## N7 Nb1 Ti6 (space group R3̄m), -2.25% [0001] uniaxial strain, lateral dimensions fixed
DFT-PBE results
computed Eg: 0.0 eV

## As2 Ga4 In1 Sb3 (space group R3m)
DFT-PBEsol results
crystal density: 5.527 g cm⁻³
⟨dNN⟩: 2.568 angstrom
cell length a: 4.252 angstrom
length of lattice vector c: 52.33 angstrom
⟨d⟩ from the Sb site to its 4 NNs: 2.653 angstrom

## γ-Si3N4 (space group Fd-3m), +0.75% biaxial strain in the (001) plane
DFT-r2SCAN results
average volume per atom: 8 Å³/atom
expt.: unstrained Si3N4 (P63/m): volume 10.40 Å³/atom (295 K, diffraction)

## AlBN2 (space group Amm2)
DFT (LDA) results
average volume per atom: 10 Å³/atom

## Cu2 Sc1 (space group P6/mmm), at a pressure of 3 GPa
DFT-PBEsol results
average volume per atom: 15 Å³/atom

## Al1 As2 Ga2 P1 (space group Imm2), uniaxial strain ∥ [001]: +1.2%
DFT-PBE results
cell length a: 3.991 angstrom
lattice constant b: 11.97 angstrom
length of lattice vector c: 5.726 angstrom
crystal density: 4.216 g cm⁻³
⟨dNN⟩: 2.427 angstrom
shortest P nearest-neighbour distance: 2.398 angstrom

## O8 Si2 V1 Y1 (space group I4̄m2)
RPBE results
E_form: -2.4 eV/atom

## Ta5NbN6 (space group P-6), -1.2% uniaxial strain along [11-20]
PET-OMAD-S (machine-learned potential) results
E(ε) − E(0): 1.968 meV/atom
uniaxial stress (tension positive): -4.567 GPa

## NiCu3 (space group Cmmm), at 3 GPa
DFT-PBEsol results
computed Eg: 0.0 eV
expt.: Cu0.75Ni0.25 (alloy, Fm-3m) at ambient pressure: band gap 0 eV (metallic, no gap)

## tetragonal lithium metaborate, -1.5% [001] uniaxial strain, lateral dimensions fixed
HSE06@PBE results
computed minimum direct band gap: 9.300 eV
expt.: unstrained LiBO2 (P21/c): optical gap 7.56 eV (vacuum-UV transmission cutoff)

## Fe3 Mn1 (space group Pmm2)
PW91 results
E_form: 0.1 eV/atom

## Hf1 N2 Zr1 (space group P4/nmm)
SCAN results
electronic DOS in a window of about ±0.2 eV centered on the Fermi energy: 0.300 states/eV per atom

## Ge1 Si7 (space group Pmm2), at a pressure of 3 GPa
DFT-PBEsol results
maximum first-shell bond length around germanium: 2.371 angstrom
ΔV/V0: -3.040 %

## WAs₂ (tungsten diarsenide) (space group C2/m), at the lattice parameters of NbAs₂
DFT-r2SCAN results
⟨dNN⟩: 2.611 angstrom
⟨d⟩ from the W site to its 11 NNs: 2.858 angstrom

## Ge1 O8 Ti1 Zr2 (space group Cm), under biaxial strain of +1% in the (100) plane
DFT (LDA) results
average volume per atom: 13 Å³/atom

## C3 Si2 (space group I4̄m2), uniaxial strain ∥ [001]: -2.4%
DFT (LDA) results
CBM effective mass: 0.33 mₑ

## Ir1 Pt1 Si2 (space group Pmn2₁)
RPBE results
electronic DOS in a window of about ±0.2 eV centered on the Fermi energy: 0.135 states/eV per atom

## ZrTiO4 (space group Cmmm)
PET-OMAD-S (machine-learned potential) results
wavenumber of the lowest-lying optical phonon at the Brillouin zone centre (negative if imaginary): -178.0 cm⁻¹

## Cd1 S3 Se3 Zn5 (space group P3m1), shear strain of +1.5% between the [11̄00] and [112̄0] directions
optB88-vdW results
computed minimum direct band gap: 0.991 eV

## Mg1 S4 Te2 Zn5 (space group P3m1), under biaxial strain of +1.5% in the (0001) plane
DFT-PBEsol results
remark: doubtful: the gap is so narrow that the bands may be inverted
hole effective mass mh* harmonically averaged over directions: 0.358 mₑ

## K1 La1 S4 Si1 (space group P2₁/m), uniaxial strain ∥ [100]: -1.5%
DFT-PBEsol results
CBM effective mass: 1.35 mₑ

## FeCo₂O₄ spinel
PET-OMat-S (machine-learned potential) results
modulus of rigidity (Hill average): 70.80 GPa
E_VRH: 190.2 GPa
elastic constant C11: 258.9 GPa
elastic constant C12: 173.7 GPa
elastic constant C44: 99.52 GPa
Poisson's ratio (Voigt–Reuss–Hill average): 0.343

## Ag3 Au1 Mg4 (space group Im3̄m), under biaxial strain of -2.25% in the (001) plane
rSCAN results
electronic DOS in a window of about ±0.2 eV centered on the Fermi energy: 0.268 states/eV per atom
mean in-plane normal stress in the tension-positive convention: -1.586 GPa

## NiAs-type nickel monotelluride
PET-OMat-S (machine-learned potential) results
wavenumber of the lowest-lying optical phonon at the Brillouin zone centre (negative if imaginary): 97.05 cm⁻¹